When TiIrCoIn (space group F4̄3m) is calculated with PBEsol+DMFT, the maximum long-time d-shell magnetic moment in the paramagnetic phase is 0.845 μB, the largest instantaneous d-electron local moment is 1.566 μB and the quasiparticle mass renormalisation is 2.553.

When ordered Mg₀.₇₅Cd₀.₂₅Se₀.₅Te₀.₅ (space group R3m) is calculated with PET-MAD-S 1.6 (machine-learned potential), the C44 is 13.30 GPa, the polycrystalline Poisson's ratio ν (Hill average) is 0.333, the isotropic aggregate VP is 3.875 km/s, the transverse wave speed cT in a polycrystalline solid is 1.938 km/s and the Debye characteristic temperature from elastic data is 207.3 K.

We ran r2SCAN0+SOC on ordered LiNbSe₁.₅Te₀.₅ (space group P3m1) and found that its theoretical min. direct gap is 1.692 eV.

When Bi₂STeF₂ (space group P3m1) is calculated with rVV10, the C13 is 32.06 GPa, the C33 is 48.67 GPa, the C44 is 5.80 GPa and the polycrystalline Poisson's ratio ν (Hill average) is 0.372.

We ran evGW0@r2SCAN on Sr₂GeO₄ (space group P2₁/m) (at a pressure of 4 GPa) and found that its theoretical band gap is 6.48 eV.

When Ca₆S₅Se (space group C2/m) (ε_[100] = -1%, uniaxial) is calculated with HISS, the theoretical band gap is 3.75 eV.

When WRuNi₂ (space group P4/mmm) is calculated with WC (remark: doubtful), the average electron speed at the Fermi level is 2.661 10⁵ m/s.

When Zr2PtAl3 (space group Cmmm) is calculated with DFT (r2SCAN), the formation energy is -0.72 eV/atom.

We ran DFT (r2SCAN) on Mg₄RhCu (space group I422) (+6.75% shear, axes [110] and [001]) and found that its lowest optical phonon frequency at Γ (imaginary shown as negative) is 97.42 cm^-1.

We ran DFT (PBEsol) on GaVO₄ (space group Cmcm) and found that its volume per atom is 11.5 Å3/atom.

We ran SevenNet-l3i5+D3(BJ) (machine-learned potential) on C2BrNO (space group P-1) (at 1.5 GPa) and found that its lowest optical phonon frequency at Γ (imaginary shown as negative) is 36.38 cm^-1.

We ran DFT (r2SCAN) on ordered Cd₀.₈Zn₀.₂S₀.₆Se₀.₄ (space group R3m) and found that its cell length a is 4.156 Å, its c is 51.14 Å, its density is 5.009 g/cm^3 and its average nearest-neighbor distance is 2.503 Å.

We ran MACE-MPA-0 (machine-learned potential) on ordered Zn₀.₅Cd₀.₅PbP₁.₅As₀.₅ (space group P1) (remark: without LO-TO splitting) and found that its highest-frequency Γ mode without LO–TO splitting is 297 cm^-1.

We ran r2SCAN+D3(BJ) on RbK2ScCl6 (space group R-3) and found that its static εr is 5.6.

We ran DFT (PBEsol) on Mn (space group R3̄m) and found that its volume per atom is 10.3 Å3/atom. As measured, Mn (I-43m) has a volume of 12.21 Å³/atom (298 K, diffraction).

When MgCuPtZn₃ (space group Amm2) is calculated with DFT (LDA) (remark: doubtful: it includes the strain energy of another functional's geometry), the mixing energy relative to MgPt₂Zn₃ and MgCu₂Zn₃ in the P6/mmm structure is -25.81 meV/atom.

We ran MACE-MPA-0 (machine-learned potential) on ordered Mg₀.₅Zn₁.₅OS (space group C2) and found that its G_VRH is 29.74 GPa, its isotropic Young's modulus in the Voigt–Reuss–Hill (VRH) scheme is 79.42 GPa, its largest normal-mode wavenumber at the simulation cell's Brillouin-zone center is 445.7 cm^-1, its mixing energy relative to Zn₂OS and Mg₂OS in the I4̄2d structure is -5.081 meV/atom, its polycrystalline Poisson's ratio ν (Hill average) is 0.335 and its isotropic aggregate VP is 5.412 km/s.

We ran r2SCAN+SOC on TaIr₂Cu (space group I4/mmm) (biaxial ε∥ = -1.6%, (001) plane) and found that its volume per atom is 14.3 Å3/atom.

We ran MACE-MPA-0 (machine-learned potential) on Ni₆Ga₄AlSn (space group I4/mmm) and found that its formation energy is -0.34 eV/atom.

When Ca₂V₂O₇ (space group P1̄) (biaxial ε∥ = +2%, (001) plane) is calculated with DFT (r2SCAN), the d_max from O to its first coordination shell is 1.862 Å and the ε⊥ (normal to the (001) plane) is -1.370 %.

We ran PET-MAD-S 1.6 (machine-learned potential) on BaAu₂SiSe₄ (space group I222) and found that its formation energy is -0.88 eV/atom.

We ran MACE-MPA-0 (machine-learned potential) on Li2ZrO3 (space group Cmmm) and found that its volume per atom is 11.2 Å3/atom.

When C15 ZrCo₂ (space group Fd3̄m) (ε_[001] = +0.8%, uniaxial) is calculated with DFT (r2SCAN), the volume per atom is 13.4 Å3/atom. In experiments on unstrained ZrCo2 (Fd-3m), the volume is 13.89 Å³/atom (diffraction).

When Hf₃C₂ (space group R3̄m) is calculated with TM, the DOS near EF (about ±0.2 eV) is 0.473 states/eV per atom.

When TbSF (space group P4/nmm) is calculated with DFT (r2SCAN), the volume per atom is 16.5 Å3/atom. Experimentally, it has a volume of 16.55 Å³/atom (diffraction).

We ran DFT (LDA) on Bi₂O₃ (space group Fdd2) and found that its volume per atom is 23.1 Å3/atom. Measurements on Bi2O3 (P-421c) find a volume of 16.91 Å³/atom (diffraction).

When TiNbC (space group R3m) is calculated with DFT (r2SCAN), the volume per atom is 13.7 Å3/atom.

When InGa₅As₃Sb₃ (space group P3m1) (biaxial ε∥ = +1.6%, (0001) plane) is calculated with PET-MAD-S 1.6 (machine-learned potential) (remark: without LO-TO splitting), the highest-frequency Γ mode without LO–TO splitting is 258 cm^-1.

We ran HISS on Ge2CSi5 (space group I-4) and found that its volume per atom is 17.3 Å3/atom.

We ran HLE16 on CaHgCl₂ (space group R3̄m) (+3.38% shear, axes [0001] and [112̄0]) and found that its theoretical band gap is 3.10 eV.

We ran DFT (PBEsol) on ordered Mg₀.₈Zn₀.₂Se (space group R3m) ([11̄00] axis strained by +3%, remaining dimensions unchanged) and found that its strain energy per atom is 5.369 meV/atom and its uniaxial normal stress (compression negative) is 2.231 GPa.

We ran rev-vdW-DF2 on Na₂AgAsO₄ (space group I4̄) and found that its harmonic mean of the directional hole effective masses is 2.406 mₑ.